compound & symmetry & method & remark & E_f [eV atom⁻¹] & lab value \\
\hline
Ag2LaMg & R-3m, rhombohedral & DFT-PBEsol & - & -0.27 & - \\
IrCaRbH6 & F-43m, cubic & DFT (LDA) & - & -0.60 & - \\
PbAg2SeTe2 & Cmc2_1, orthorhombic & DFT-r2SCAN & - & -0.12 & - \\
CuNiPtZr & Pmmm, orthorhombic & DFT-PBEsol & - & -0.47 & - \\
TlAlSb2 & I-42d, tetragonal & MS-B86bl & - & -0.03 & - \\
AgMo3 & Pm-3n, cubic & WC & - & 0.39 & - \\
beta-diniobium nitride & P-31m, trigonal & r2SCAN+rVV10 & doubtful: it includes the strain energy of another functional's geometry & -1.14 & formation enthalpy = -255.6 kJ/mol, or -0.8832 eV/atom (298.15 K, combustion bomb calorimetry) \\
Rb2PoCl6 & Fm-3m, cubic & DFT-PBEsol & - & -1.40 & - \\
Zn3Mg3GeSe8 & C2/m, monoclinic & AM05 & doubtful: it includes the strain energy of another functional's geometry & -0.66 & - \\
MgNa2GeTe4 & I-4, tetragonal & DFT-PBEsol & - & -0.53 & - \\
Mg5CaSb4 & P-3m1, trigonal & PET-MAD-S 1.6 (machine-learned potential) & - & -0.69 & - \\
CuPtSb2 & P-3m1, trigonal & WC & - & -0.17 & - \\
ordered Hf0.5Ti0.5O3 & Pm, monoclinic & rVV10 & - & -2.39 & - \\
InBiS3 & R-3, rhombohedral & r2SCAN+D3(BJ) & doubtful: it includes the strain energy of another functional's geometry & -0.64 & - \\
SnAgSb & P3m1, trigonal & DFT-PBEsol & - & 0.08 & - \\
ZnAl2S4 & P-42m & DFT-r2SCAN & - & -1.21 & - \\
Fe2Pt & Cmmm & DFT-PBEsol & - & -0.08 & - \\
Mg2BaP2 & Fddd, orthorhombic & DFT-PBEsol & - & -0.90 & - \\
Al2Mn4ScLaMg2 & C222, orthorhombic & DFT-PBEsol & - & 0.20 & - \\
strontium telluride & P6_3/mmc, hexagonal & DFT (LDA) & doubtful: it includes the strain energy of another functional's geometry & -1.70 & - \\
AgYS2 & C2, monoclinic & PET-OMat-S+D3(BJ) (machine-learned potential) & - & -1.45 & - \\
BiCaS2Cl & C2/m, monoclinic & DFT-r2SCAN & - & -1.53 & - \\
Zn2CdSe2S & Cc, monoclinic & DFT-r2SCAN & - & -0.85 & - \\
BaNaMg2In2 & P-3m1 & LAK & - & -0.25 & - \\
ordered PtSi0.75Ge1.25 & P-43m, cubic & rMS-RPBEl & - & -0.39 & - \\
cuprous aluminum tetrachloride & I-4, tetragonal & DFT-PBEsol & - & -1.20 & - \\
HfAl2MgO6 & R3, rhombohedral & RPA@r2SCAN & doubtful: it includes the strain energy of another functional's geometry & -3.38 & - \\
Cu2BaSi & Pmmn, orthorhombic & optB88-vdW & - & -0.27 & - \\
Ge3Pb3C2 & R3m, rhombohedral & MACE-MPA-0 (machine-learned potential) & - & 0.57 & - \\
CaScS2 & P63/mmc & mBEEF & - & -2.09 & - \\
MoPt3 & Pmmn & DFT-r2SCAN & - & -0.30 & - \\
MgNaAs & F-43m, cubic & DFT (LDA) & - & -0.58 & - \\